First-principles data

When InCrCN in P4/mmm (lattice fixed to that of InTiCN) is calculated with DFT-PBE, the average nearest-neighbor distance is 2.236 Å and the average distance from the Cr site to its 6 nearest neighbors is 2.285 Å. When Si2GeC in Cm is calculated with DFT-PBE, the N(E) within ~0.2 eV of EF is 0.134 states/eV per atom. When Sn3Si3N8 in R3 is calculated with DFT (r2SCAN), the mass per unit volume is 5.385 g/cm^3, the average nearest-neighbor distance is 1.802 Å, the a-axis lattice constant is 9.776 Å, the c-axis lattice parameter is 6.175 Å and the average distance from the Sn site to its 4 nearest neighbors is 2.008 Å. We ran MACE-MPA-0 (machine-learned potential) on perovskite LaScO3 ((001) biaxial strain, ε = +1.2%) and found that its elastic strain energy is 2.974 meV/atom and its mean in-plane stress σ∥ (positive = tensile) is 2.896 GPa. We ran rev-vdW-DF2 on Si5C7 in Amm2 (at a pressure of 1 GPa) and found that its average volume per atom is 12.5 Å3/atom. When TaWMoN3 in R3 is calculated with PET-MAD-S 1.6 (machine-learned potential), the average volume per atom is 10.3 Å3/atom. We ran DFT (r2SCAN) on HfTiO4 in Pmmn (at a pressure of 10 GPa) and found that its calculated lowest direct bandgap is 2.653 eV. We ran DFT-PBEsol on Na2Cd3Te4 in P-43m and found that its a-axis lattice constant is 6.708 Å, its mass per unit volume is 4.917 g/cm^3 and its average nearest-neighbor distance is 2.893 Å. When KCdSb in P4/nmm (uniaxially strained by -1.5% along [110]) is calculated with AM05 (remark: without LO-TO splitting), the highest Γ-point phonon frequency is 144 cm^-1. We ran DFT-PBEsol on AuNiPdSn in P3m1 ((11-20) biaxial strain, ε = -1%) and found that its elastic strain energy is 0.956 meV/atom and its mean in-plane stress σ∥ (positive = tensile) is -0.951 GPa. We ran GW (G0W0 from PBE) on CaC2-type SrC2 and found that its calculated bandgap energy is 3.54 eV. We ran optB88-vdW on GeSi3 in R3m and found that its calculated lowest direct bandgap is 1.071 eV. When Zn3SSeTe in P3m1 (-1.5% biaxial strain in the (0001) plane) is calculated with PBE+D3(BJ), the directional harmonic mean hole mass ⟨1/mh*⟩⁻¹ is 0.231 m₀, the elastic strain energy is 4.119 meV/atom and the mean in-plane stress σ∥ (positive = tensile) is -1.900 GPa. When Ga5AlAs6 in Cm is calculated with DFT-PBE, the average volume per atom is 24.2 Å3/atom. We ran DFT-PBEsol on Au2PdIn3Sn6 in Cm ((100) biaxial strain, ε = -1.5%) and found that its maximum first-shell bond length around gold is 2.933 Å and its εzz (z normal to the (100) plane) is 2.157 %. When RuNiSi4 in R-3m (at a pressure of 2.5 GPa) is calculated with DFT-PBEsol, the average volume per atom is 13.7 Å3/atom. We ran DFT-PBEsol on B2 YCu and found that its N(E) within ~0.2 eV of EF is 0.583 states/eV per atom, its average Fermi velocity is 5.838 10⁵ m/s, its orientationally averaged unscreened plasma frequency is 5.230 eV and its mean ρ0 × λ over crystal directions is 11.11 10⁻¹⁶ Ω m². When CaCdZnS3 in P3m1 is calculated with MACE-MPA-0 (machine-learned potential) (remark: without LO-TO splitting), the highest Γ-point phonon frequency is 313 cm^-1. When Ba2YbSbO6 in Fm-3m is calculated with DFT-PBE (remark: 4f levels left out), the calculated lowest direct bandgap is 3.237 eV. When Tl2Y2S3O in Pm is calculated with DFT-PBE, the average volume per atom is 25.2 Å3/atom. When Zn3In2Te6 in P3m1 is calculated with PBE+D3(BJ) (remark: without LO-TO splitting), the highest Γ-point phonon frequency is 206 cm^-1. We ran mBJ on ScGa3O6 in Cm ((001) biaxial strain, ε = +1%) and found that its effective mass of electrons is 0.41 m₀. We ran MS2 on Sr2HfRuO6 in C2/m ((001) biaxial strain, ε = +4.5%) and found that its N(E) within ~0.2 eV of EF is 0.124 states/eV per atom, its spin polarisation of the electronic states near the Fermi level is -91.18 % and its maximum atom-resolved spin moment is 1.478 μB. When TaWTe4 in P-6m2 ((0001) biaxial strain, ε = -1%) is calculated with rev-vdW-DF2, the N(E) within ~0.2 eV of EF is 0.587 states/eV per atom, the elastic strain energy is 2.510 meV/atom and the mean in-plane stress σ∥ (positive = tensile) is -1.489 GPa. When Ti2W5 in Fmmm is calculated with PET-OMAD-S (machine-learned potential) (remark: without LO-TO splitting), the highest Γ-point phonon frequency is 243 cm^-1. We ran PBE0@PBE on MgO (+2.4% (001) biaxial strain, out-of-plane dimension fixed) and found that its calculated bandgap energy is 6.41 eV. As measured, unstrained MgO (magnesia, Fm-3m) has a band gap of 7.8 eV. We ran DFT (r2SCAN) on HfP2S6 in Fdd2 (remark: doubtful) and found that its effective mass of electrons is 1.84 m₀. We ran hybrid DFT (HSE06) on β-quartz GeO2 in P6222 and found that its calculated bandgap energy is 5.30 eV. Measurements on GeO2 (rutile, P42/mnm) find a band gap of 4.68 eV (10 K, optical absorption). When A15 Nb3Ir ((001) biaxial strain, ε = -1.2%) is calculated with DFT-PBEsol, the calculated bandgap energy is 0.00 eV. In the lab, unstrained Nb3Ir (A15, Pm-3n) shows a band gap of 0 eV (a metal, no gap). We ran DFT-PBE on Ni and found that its c12 is 156.7 GPa, its c44 is 129.5 GPa and its maximum atom-resolved spin moment is 0.669 μB. Measurements on it find a C12 of 147 GPa (fcc, single crystal), a C44 of 124.7 GPa (single crystal, 293 K, adiabatic) and an ordered moment of 0.6 μB (fcc, for Ni, 0 K, neutron diffraction). When YAlAs2 in P4/mmm is calculated with DFT-PBEsol, the ΔEf is -0.73 eV per atom. We ran DFT-PBEsol on NbMoN2 in R-3m and found that its average volume per atom is 10.2 Å3/atom.